MgZnS2 (P3m1), 1 + 1 superlattice / r2SCAN+rVV10 / average electron effective mass: 0.22 m0
Lu₂H₂ClI₃ (P3m1) / MACE-MPA-0+D3(BJ) (machine-learned potential) / atomic volume: 23.1 Å^3/atom
PbSn2S2Se (Cmc21) / PBEsol / atomic volume: 25.9 Å^3/atom
NiAs-type TiSe (P6₃/mmc) / PBEsol / atomic volume: 16.5 Å^3/atom; vs measured: volume 17.06 Å³/atom (diffraction)